Computed values

Formula & Symmetry & System & lab value & Method & Remark & Result \\
\hline
Cu$_2$AgI$_4$ & P-42m, No. 111 & - & - & vdW-DF3-opt2 & - & DOS within ~0.4 eV of E$_F$ 0.774 states/eV per atom \\
Mn$_2$WCrO$_8$ & C2/m, No. 12 & superlattice with a 2 + 2 repeat & - & GGA-PBEsol & - & formation energy per atom -1.82 eV atom⁻¹ \\
Sn$_2$Cr$_3$V$_3$ & R32, No. 155 & superlattice with a 1 + 1 repeat & - & SevenNet-0 (machine-learned potential) & - & modulus of rigidity (Hill average) 31.78 GPa; polycrystalline Young's modulus (Hill) 89.40 GPa; highest Γ-point phonon frequency of the simulation cell 248.6 cm^-1; Voigt-Reuss-Hill Poisson ratio ν$_{VRH}$ 0.407; aggregate compressional wave velocity V$_P$ 5.058 km s⁻¹; polycrystalline transverse sound velocity 2.005 km s⁻¹ \\
RhCo$_4$ & I4/m, No. 87 & - & - & MS-B86bl & - & DOS within ~0.4 eV of E$_F$ 0.810 states/eV per atom; spin polarization near the Fermi level -53.89 %; maximum atom-resolved spin moment 1.909 μB \\
Zn$_2$MgCaO$_2$S$_2$ & P3m1, No. 156 & superlattice with a 2 + 2 repeat & - & SevenNet-0 (machine-learned potential) & - & average volume per atom 16.5 Å³/atom \\
AgCoWTi & Pm, No. 6 & - & - & GGA-PBEsol & - & average volume per atom 14.6 Å³/atom \\
rhombohedral KDyO2 & #166 & - & - & GGA-PBEsol & - & average volume per atom 15.8 Å³/atom \\
PtNiSi & P4/nmm, No. 129 & - & - & r²SCAN & - & average volume per atom 12.7 Å³/atom \\
Al$_2$IrCoBe$_8$ & P-4m2, No. 115 & superlattice with a 1 + 1 repeat & - & HSE & - & average volume per atom 9.0 Å³/atom \\
LaYZn2As2O2 & P4mm & 1 + 1 superlattice & - & r²SCAN & - & average volume per atom 18.1 Å³/atom \\
Pt2Ge2TeSe & P21 & 2 + 2 superlattice & - & r²SCAN & doubtful: the gap is so narrow that the bands may be inverted & orientationally averaged effective hole mass (harmonic average) 0.216 m0 \\
Nb2Fe3Pt3 & Pmmm & - & - & MACE-MPA-0 (machine-learned potential) & - & average volume per atom 14.4 Å³/atom \\
ZnMnZr$_2$ & P4/mmm, No. 123 & - & - & LAK & - & R(589 nm) 50.13 %; refractive index n (λ = 589 nm) 4.162; k (589 nm) 2.596; refractive index n (λ = 193 nm) 1.233; k (193 nm) 2.311 \\
rock salt ZrN & - & - & Debye temperature 515 K (calorimetric) & PET-MAD-S 1.6 (machine-learned potential) & - & aggregate compressional wave velocity V$_P$ 7.327 km s⁻¹; polycrystalline transverse sound velocity 4.289 km s⁻¹; Debye characteristic temperature from elastic data 615.7 K \\
isoferroplatinum (Pt$_3$Fe) & - & - & volume 14.42 Å³/atom (diffraction) & DFT-LDA & not the ground state & average volume per atom 14.0 Å³/atom \\
Li2Lu2Pd2SiGe & P3m1 & 3 + 3 superlattice & - & SevenNet-0 (machine-learned potential) & - & formation energy per atom -0.71 eV atom⁻¹ \\
Co$_2$PtIr$_3$ & P3m1, No. 156 & - & - & GGA-PBEsol & - & average volume per atom 13.3 Å³/atom \\
InScN$_2$ & P-4m2, No. 115 & superlattice with a 1 + 1 repeat & - & TASK & - & effective mass of electrons 0.30 m0 \\
Ca2Rh2SiGeN2 & P4mm & 1 + 1 superlattice & - & DFT-LDA & - & average volume per atom 15.4 Å³/atom \\
GaAuCuLaGe & Imm2, No. 44 & superlattice with a 1 + 1 repeat & - & PET-MAD-S 1.6 (machine-learned potential) & - & formation energy per atom -0.62 eV atom⁻¹ \\
PtSnO & Pca21 & - & - & HSE & - & calculated band gap 1.35 eV \\
MnFeNi4Ga2 & P4/mmm & - & - & vdW-DF-cx & - & DOS within ~0.4 eV of E$_F$ 0.731 states/eV per atom; spin polarization near the Fermi level -41.23 %; maximum atom-resolved spin moment 3.141 μB \\
Ca2Pt2Al & Immm & - & - & PET-OMAD-S (machine-learned potential) & - & average volume per atom 20.7 Å³/atom \\
TaNbIr6 & P-6m2 & 1 + 1 superlattice & - & DFT-LDA & - & DOS within ~0.4 eV of E$_F$ 0.425 states/eV per atom \\